As measured, NiTe (P63/mmc) has a volume of 18.15 Å³/atom (diffraction). At the r2SCAN+rVV10 level, NiTe (P4/nmm) shows a volume of 21 Å3/atom. At the DFT-r2SCAN level, intermetallic Ti12MnAl3 (P-6m2) shows a formation energy from the elements of -0.2 eV/atom. According to DFT-r2SCAN, silver zinc oxide (Ag2Zn3O4) (P1) has a net magnetization of 0.0 Bohr magnetons per atom. According to r2SCAN+rVV10, calcium yttrium sulfide (CaY2S4) (I-4m2) has a volume of 24 Å3/atom. At the DFT-r2SCAN level, calcium aluminum fluoride (CaAl2F8) (C2/m) shows a G of 42 GPa and a Young's modulus (Y) of 106 GPa. At the DFT-r2SCAN level, nickel beryllide (P2_13) shows a formation energy from the elements of -0.3 eV/atom. At the r2SCAN+rVV10 level, palladium hafnium selenide (PdHfSe3) (P-3m1) (nonmagnetic calculation) shows a volume of 22 Å3/atom. At the G0W0 from r2SCAN, before the exciton level, rubidium lutetium niobium oxide (Rb3LuNb2O8) (P-3m1) shows a theoretical G₀W₀ quasiparticle gap (excitonic effects neglected) of 6.87 eV. According to r2SCAN+rVV10, yttrium nickel gallium sulfide (YNiGaS4) (P4_122) has a max. atomic moment of 1.40 Bohr magnetons, a μ_0M_s of 0.00 T and an E(lowest non-FM order) − E(FM) of -25.2 meV per magnetic atom. At the DFT-r2SCAN level, vanadium pentoxide (C2/m) (element: O) shows an average O 1s screening shift of 1.02 eV. According to DFT-r2SCAN, cobalt indium aluminum oxide (CoIn2AlO6) (Amm2) has a stabilisation energy of the lowest-energy order found (collinear or non-collinear) with respect to the candidate's own magnetic order of 0.0 meV per magnetic atom, an energy lowering due to spin noncollinearity with the structure frozen of 0.0 meV per magnetic atom, an E(lowest collinear) − E(noncollinear) of 0.0 meV per magnetic atom, a noncoplanar energy gain ΔE vs. the lowest collinear or coplanar spin arrangement of 0.0 meV per magnetic atom, a μ₀M (noncollinearity allowed) of 0.00 T and a net magnetic moment per magnetic atom with unconstrained spin directions of 0.00 Bohr magnetons. According to DFT-r2SCAN, ordered Mg0.25Zn0.75Ni (I4/mmm) has a volume of 12 Å3/atom. At the r2SCAN+U level, Fe2SiO4(PO4) (Pmma) shows a G of 62 GPa and a Young's modulus (Y) of 156 GPa. According to DFT-r2SCAN, intermetallic Ti2Mn3Al (C2/m) has a G of 84 GPa and a Young's modulus (Y) of 181 GPa. According to DFT-r2SCAN, tantalum niobium iron germanide (TaNb4Fe4Ge4) (I4/m) has a formation energy from the elements of -0.4 eV/atom. According to DFT-r2SCAN, the (0001) face of Si2O3F2 (P6mm) has a surface energy per unit area of 0.1 J/m^2.